We ran HSE06 on Ag3 La4 Pd1 in Pmm2 (+1.5% (001) biaxial strain) and found that its theoretical electronic band gap is 0.00 eV.
We ran PBEsol on As1 Ca2 Sb1 Zn1 in Cmc2₁ (remark: doubtful: the gap is so narrow that the bands may be inverted) and found that its orientationally averaged effective hole mass (harmonic average) is 0.193 mₑ.
When Ga2 Y3 Zn1 in I4/mmm (I4/mmm-ordered, unlike-pair fraction 67%) is calculated with MS-B86bl (remark: doubtful: it includes the strain energy of another functional's geometry), the ΔHf is -0.57 eV atom⁻¹.
We ran r²SCAN+rVV10 on Br1 Ni1 O3 Sr2 in P4/nmm and found that its ΔHf is -2.34 eV atom⁻¹.
We ran Tersoff (force field) on Si in C2/m and found that its mean atomic volume is 21.1 A^3/atom. In experiments on Si (Fd-3m), the volume is 20.02 Å³/atom (298 K, diffraction).
We ran LDA on Ga1 Se1 in I4/mmm and found that its mean atomic volume is 19.5 A^3/atom. As measured, Ga1 Se1 (P63/mmc) has a volume of 24.13 Å³/atom (diffraction).
We ran r2SCAN on AcRuCoO6 in P312 and found that its length of lattice vector a is 5.064 Å, its cell parameter along the c axis is 5.307 Å, its ρ is 6.804 g/cc, its nearest-neighbor distance averaged over all atoms is 1.952 Å, its smallest first-neighbour distance of ruthenium is 1.928 Å and its distance from ruthenium to the furthest atom in its first coordination sphere is 1.928 Å.
We ran HSE06 on B3 V1 in R-3m (+1.6% axial strain in the [1-100] direction) and found that its density of electronic states g(E) within roughly 0.2 eV on either side of the Fermi level is 0.095 states/eV per atom.